DFT results

[PBE] ZnAl2Se4 (zinc aluminum selenide) (Aem2): volume = 25 Å³/atom [observed: ZnAl2Se4 (I-4): volume 23.58 Å³/atom (diffraction)]
[PET-OMAD-S (machine-learned potential)] monoclinic gallium oxide, +1% uniaxial strain along [010]: volume = 11 Å³/atom [observed: unstrained Ga2O3 (C2/m): volume 10.44 Å³/atom (273 K, diffraction)]
[PBEsol] Pb4SSe3 (Imma): volume = 28 Å³/atom
[r²SCAN] Sr2CaRu3O9 (P4/mmm): volume = 12 Å³/atom
[PBEsol] defect chalcopyrite zinc gallium selenide: volume = 24 Å³/atom
[PBE] ordered Mg0.25Zn0.75O (Cm): volume = 12 Å³/atom
[r²SCAN] Cd2Bi2S4IBr (Cm), +3.6% biaxial strain in the (001) plane: volume = 28 Å³/atom
[PBE] CuO (cupric oxide) (P42/mmc): volume = 11 Å³/atom [observed: CuO (C2/c): volume 9.85 Å³/atom (diffraction)]